{"formula": "Fe4Co", "sg": "No. 139", "case": "(001) surface plane, t_film = 7.1 Å", "xc": "AM05", "computed electronic band gap [eV]": 0.0}
{"formula": "c-boron phosphide", "xc": "HSE06", "computed electronic band gap [eV]": 2.0, "observed": "band gap 2.1 eV (indirect)"}
{"formula": "GaAlAs2", "sg": "No. 31", "case": "(100) surface plane, t_film = 4.0 Å", "xc": "HSE06@PBE", "computed electronic band gap [eV]": 2.5}
{"formula": "wolframite-type zinc tungstate", "case": "(001) surface plane, t_film = 10.0 Å", "xc": "HSE06", "computed electronic band gap [eV]": 4.7}
{"formula": "SnBi", "sg": "No. 119", "xc": "r2SCAN", "computed electronic band gap [eV]": 0.0}
{"formula": "Sc3Y2InAl3N9", "sg": "No. 157", "xc": "PBEsol", "computed electronic band gap [eV]": 1.0}
{"formula": "tantalum pentoxide", "sg": "No. 65", "xc": "optB88-vdW", "computed electronic band gap [eV]": 2.0, "observed": "Ta2O5 (phase not stated): band gap 3.9 eV"}
{"formula": "KAgBr2", "sg": "No. 164", "xc": "PBE", "computed electronic band gap [eV]": 2.3}
{"formula": "GeCSi8", "sg": "No. 1", "xc": "HSE06", "computed electronic band gap [eV]": 0.7}
{"formula": "Hg3ZnS3Se", "sg": "No. 6", "xc": "HSE06", "computed electronic band gap [eV]": 0.9}
{"formula": "mercury telluride", "case": "film with its surfaces parallel to the (110) planes, thickness ~7 Å, S replacing the outermost Te atoms", "xc": "PBE", "computed electronic band gap [eV]": 0.3}
{"formula": "zircon-type yttrium orthovanadate", "case": "(100) surface plane, t_film = 10.7 Å", "xc": "HSE06", "computed electronic band gap [eV]": 4.3, "observed": "bulk YVO4 (zircon, I41/amd): band gap 3.8 eV (single crystal, optical absorption and reflectance)"}
{"formula": "indium phosphide", "case": "(110) surface plane, t_film = 8.3 Å", "xc": "PBEsol", "computed electronic band gap [eV]": 1.3, "observed": "bulk InP (sphalerite, F-43m): band gap 1.35 eV (at Γ)"}
{"formula": "germanium diselenide", "sg": "No. 122", "case": "(110) surface plane, t_film = 8.5 Å", "xc": "LDA", "computed electronic band gap [eV]": 1.4, "observed": "bulk GeSe2 (amorphous): optical gap 2.25 eV"}
{"formula": "Ca4PSbO", "sg": "I4mm", "case": "(100) surface, 4.5 Å film", "xc": "LDA", "computed electronic band gap [eV]": 1.7}
{"formula": "monoclinic lanthanum niobate", "case": "(010) surface plane, t_film = 17.1 Å", "xc": "PBE", "computed electronic band gap [eV]": 3.5, "observed": "bulk LaNbO4 (monoclinic fergusonite, C2/c): band gap 4.35 eV (powder, UV-vis diffuse reflectance)"}
{"formula": "tetragonal copper(I) iodide", "case": "ultrathin sheet, 2L", "xc": "PBE+D3(BJ)", "computed electronic band gap [eV]": 1.8, "observed": "bulk CuI (F-43m): band gap 2.95 eV"}
{"formula": "BiSbSe2Te", "sg": "No. 160", "case": "ultrathin sheet, 1-layer-thick film", "xc": "HSE03", "computed electronic band gap [eV]": 1.2, "observed": "bulk BiSbSe2Te (alloy, R-3m): band gap 0.26 eV (5 K, onset of infrared transmittance)"}
{"formula": "PtTe2", "sg": "P-3m1", "case": "(10-10) surface, 10.5 Å film", "xc": "PBE", "computed electronic band gap [eV]": 0.0, "observed": "PtTe2 (layered 1T, P-3m1): band gap 0.5 eV (monolayer, scanning tunneling spectroscopy)"}
{"formula": "hcp Cu", "sg": "P63/mmc", "case": "(0001) surface, 4.2 Å film", "xc": "LDA", "computed electronic band gap [eV]": 0.0, "observed": "bulk Cu (phase not stated): band gap 0 eV (a metal, no gap)"}
{"formula": "half-Heusler TiNiGe", "xc": "GW (G₀W₀@PBE)", "computed electronic band gap [eV]": 0.9}
{"formula": "sinoite (disilicon dinitride oxide)", "xc": "RPBE+D3", "computed electronic band gap [eV]": 5.2}
{"formula": "indium monoselenide", "sg": "No. 160", "xc": "r²SCAN+rVV10", "computed electronic band gap [eV]": 0.7, "observed": "band gap 1.25 eV (γ, single crystal, 298 K, PL peak energy, exfoliated multilayer flake about 20 nm thick, photoluminescence)"}
{"formula": "SiGeS2Se2", "sg": "No. 1", "xc": "PBE0@PBE", "computed electronic band gap [eV]": 3.0}